When C₇H₈S in P2₁ is calculated with DFT (LDA), the computed minimum direct energy gap is 3.536 eV.
When Fe₂PdPtTe₈ in C2/m (+2% biaxial strain in the (001) plane) is calculated with DFT-PBEsol, the cell volume per atom is 23.8 Å³ per atom.
We ran DFT-r2SCAN on CV₂Zr in Cmcm (+1.2% biaxial strain in the (010) plane) and found that its near-Fermi-level density of states (DOS, window half-width ≈ 0.2 eV) is 0.700 states/eV per atom, its ΔE vs. the undeformed cell is 4.745 meV per atom and its average in-plane stress (tensile positive) is 4.879 GPa.
When Al₂BGa₂P₅ in R3m (R3m order with 43% unlike pairs) is calculated with PET-OMAD-S (machine-learned potential), the cell volume per atom is 18.5 Å³ per atom.
When FrAgSnCl2F4 in C2 (+1.6% biaxial strain in the (001) plane) is calculated with DFT-HSE06, the maximum distance from Cl to its first-shell neighbors is 2.647 Å.
We ran OFR2 on Al₃Ti₄ in P6/mmm (-1% uniaxial strain along [11-20]) and found that its near-Fermi-level density of states (DOS, window half-width ≈ 0.2 eV) is 0.556 states/eV per atom.
We ran mBEEF on Ba₂Rh₂Zn in R3̄m (+1.6% biaxial strain in the (10-10) plane) and found that its near-Fermi-level density of states (DOS, window half-width ≈ 0.2 eV) is 0.626 states/eV per atom, its ΔE vs. the undeformed cell is 1.984 meV per atom and its average in-plane stress (tensile positive) is 0.736 GPa.
When AuV3 (Pm-3n) is measured, the band gap is 0 eV (A15, a metal, no gap). We ran DFT-r2SCAN on A15 AuV₃ and found that its computed band gap is 0.00 eV.
When SrGeP2O8 in C2/m (+2.4% biaxial strain in the (001) plane, other dimensions held) is calculated with DFT (LDA), the computed minimum direct energy gap is 4.127 eV.
As measured, NiFe (P4/mmm) has a volume of 11.49 Å³/atom (diffraction). When L10 NiFe in P4/mmm is calculated with PET-OMat-S (machine-learned potential), the cell volume per atom is 11.2 Å³ per atom.
When AlAs₃Ga₂ in C222 is calculated with DFT-PBEsol, the cell volume per atom is 22.8 Å³ per atom.
In experiments on LaMg (Pm-3m), a = 3.965 Å (CsCl type, 298 K). When CsCl-type LaMg is calculated with DFT-r2SCAN, the unit cell dimension a is 3.982 Å, the D_calc is 4.292 g cm⁻³ and the average nearest-neighbor distance ⟨d_NN⟩ is 3.449 Å.
We ran HSEsol on Br₄Na₂Zn in Cmmm and found that its computed minimum direct energy gap is 4.389 eV.
Experiment gives SnTe (Fm-3m) at ambient pressure a band gap of 0.18 eV. We ran WC on SnTe in Pm-3m (at 8 GPa) and found that its computed band gap is 0.00 eV.
When rhombohedral KNbO₃ (+2% biaxial strain in the (10-10) plane) is calculated with PET-OMat-S (machine-learned potential), the ΔE vs. the undeformed cell is 3.080 meV per atom and the average in-plane stress (tensile positive) is 2.108 GPa.
We ran DFT-PBEsol on HoNaO₂ in R3̄m and found that its ΔE_f is -2.74 eV atom⁻¹.
When C₆H₄BClF₃NO₂ in C2/c is calculated with rVV10, the computed band gap is 3.75 eV.
When In₅Ni in I4/mcm is calculated with PET-OMat-S (machine-learned potential), the cell volume per atom is 23.0 Å³ per atom.
When TaNbCN in P21/m is calculated with PBEsol+DMFT, the computed band gap is 0.00 eV.
Measurements on unstrained AsRh (Pnma) find a volume of 15.09 Å³/atom (diffraction). We ran PET-OMAD-S (machine-learned potential) on AsRh in Pnma (-0.8% uniaxial strain along [001]) and found that its cell volume per atom is 15.3 Å³ per atom.
In the lab, Al0.5In0.5N (alloy, wurtzite, P63mc) shows an optical gap of 2.56 eV (film, sputtered on sapphire, degenerate n-type 10^20-10^21 cm-3, Burstein-Moss shifted). We ran DFT-PBEsol on AlInN₂ in P3m1 and found that its computed band gap is 0.63 eV.
We ran SevenNet-l3i5+D3(BJ) (machine-learned potential) on C₃H₅P₃O₈ in Cmc2₁ and found that its ΔE_f is -1.06 eV atom⁻¹.
When HSScSe in Cmc2₁ is calculated with r2SCAN+D3(BJ), the directionally averaged hole effective mass (harmonic mean) is 0.511 m_e.
When Ge₂RuZr₂ in P4/mbm is calculated with HSE12, the near-Fermi-level density of states (DOS, window half-width ≈ 0.2 eV) is 0.207 states/eV per atom.
When Cr2RhPt in Cmmm is calculated with PBEsol+DMFT (remark: not the ground state), the computed band gap is 0.00 eV.
We ran PBEsol+DMFT on Co₃Fe₃Ni₅Pd in Pmm2 (at 16 GPa) and found that its maximum long-time d-shell magnetic moment in the paramagnetic phase is 2.376 Bohr magnetons and its largest instantaneous d-shell moment m_inst is 2.650 Bohr magnetons.
When Ga₂O₆PtSr in R3̄ is calculated with HSE06+BSE, the binding energy of the lowest Q = 0 exciton is 2.290 eV, the lowest bright exciton energy is 3.908 eV and the threshold energy for strong absorption (10 per micrometer) is 3.910 eV.
When Pb5CdSe3Te3 in P3m1 is calculated with DFT-PBEsol, the ΔE_f is -0.43 eV atom⁻¹.
We ran DFT-r2SCAN on B₂Ga₂P₃Sb in R3m and found that its electron band mass is 0.23 m_e.
When HfO₁₆Ti₇ in P1 (-2% uniaxial strain along [001]) is calculated with DFT-r2SCAN, the unit cell dimension a is 5.234 Å, the lattice constant b is 5.531 Å, the length of lattice vector c is 9.095 Å, the D_calc is 4.853 g cm⁻³, the average nearest-neighbor distance ⟨d_NN⟩ is 1.897 Å and the shortest Ti–X distance (X in the first shell) is 1.852 Å.
Measurements on Co4N (Pm-3m) find an ordered moment of 1.43 μB (film, for Co, 300 K, XMCD). When Co₄N in Pm3̄m is calculated with PBEsol+SOC, the near-Fermi-level density of states (DOS, window half-width ≈ 0.2 eV) is 1.359 states/eV per atom, the largest on-site spin moment is 1.902 Bohr magnetons and the maximum absolute local orbital moment is 0.147 Bohr magnetons.
We ran DFT-HSE06 on IrO₄Ti in Pmmm and found that its computed band gap is 0.00 eV.